Simulation summary

Compound  Symmetry  Case  Theory  Remark  Computed smallest direct gap [eV]  measured
Li₂Ti₇Nb₆O₃₀  P3  uniaxially strained by -1.5% along [11̄00]  LDA  -  2.417  -
SrPbH₂O₂ClBr  P3m1  uniaxially strained by -0.8% along [112̄0]  LDA  -  3.301  -
Mg₂HgO₃  P2/m  -  r²SCAN  doubtful: the gap is so narrow that the bands may be crossed or inverted  0.265  -
Cs2BaSrTe2F2  P4mm  -  r²SCAN  -  1.444  -
K₂PdS₂  Pbam  -  RS-DDH  -  2.981  -
BeHgSiSe₄  I4̄  -  HSE06  -  2.219  -
GaSiO3  P-31m  -  QSGW  -  7.514  -
Pb₄Ga₄GeS₁₂  P4̄2₁c  (001) in-plane biaxial strain of +1.2%  DD-PBE0  -  3.379  unstrained Pb4Ga4GeS12 (P-421c): band gap 2.35 eV (optical spectrum)
La₃Li₃Bi₄  I4̄3d  -  PBEsol0  -  1.320  -
ordered Ga₀.₂Al₀.₈N  I4̄  -  evGW0@r2SCAN  -  5.260  -
B1 aluminum nitride  -  uniaxially strained by -0.75% along [001]  TASK  -  7.678  AlN (F-43m): smallest direct gap 5.93 eV (film, spectroscopic ellipsometry)
C25H20BrNO3  P1  -  HSE06+D3(BJ)  -  4.238  -